First-principles data

| Compound | Space group | Theory | Result | experimental value |
|---|---|---|---|---|
| LiBiSe2 | I4_1/amd | a Pourbaix diagram (r²SCAN, with tabulated energies of ions and oxides) | worst-case fractional loss of atoms except O and H by dissolution or volatilisation at pH 7 for potentials from −0.7 to 0.7 V 75 %; Pilling–Bedworth ratio for the O-containing solids formed at the material's least stable point from −0.7 to 0.7 V at pH 7 0.0; highest energy above the Pourbaix hull at pH 7 for potentials from −0.7 to 0.7 V 0.77 eV atom⁻¹ | - |
| Rb5TlO4 | P21/m | r²SCAN | density 5.17 g/cc; decomposition energy ΔE_d (compound minus competing phases) 12 meV atom⁻¹; E_coh per atom 2.91 eV atom⁻¹ | - |
| ScPdZn2 | Cmcm | r²SCAN | heat of formation -0.56 eV atom⁻¹ | - |
| EuPt4In | F-43m | r²SCAN | magnetic moment per atom 1.11 μ_B/atom | - |
| Sc4Ta3N5 | P-3m1 | r²SCAN | current spin polarisation (positive for majority spin) 0.0 % | - |
| CuBeInS3 | Cc | an optimally tuned hybrid with spin-orbit coupling | computed bandgap 2.47 eV | - |
| MgTeO3 | Pnma | GGA-PBE | density 5.32 g/cc; decomposition energy ΔE_d (compound minus competing phases) 54 meV atom⁻¹; E_coh per atom 4.34 eV atom⁻¹ | - |
| Mn2FePd6Zn | I-4m2 | r²SCAN | heat of formation -0.36 eV atom⁻¹ | - |
| CaRh2As2 | I4/mmm | r²SCAN | density 7.28 g/cc; E_coh per atom 4.58 eV atom⁻¹; total DOS at the Fermi energy 0.51 per eV per atom | - |
| Li2PdSn | F-43m | GGA-PBE | volume per atom 16.2 Å3/atom | - |
| Mn4FeGe | I4_1/amd | r²SCAN | volume per atom 13.3 Å3/atom | - |
| rock-salt PbTe | - | r²SCAN | density 7.96 g/cc; decomposition energy ΔE_d (compound minus competing phases) -297 meV atom⁻¹; E_coh per atom 3.05 eV atom⁻¹ | density = 8.16 g/cm³ (given as specific gravity), cohesive energy = 465 kJ/mol (heats of formation) |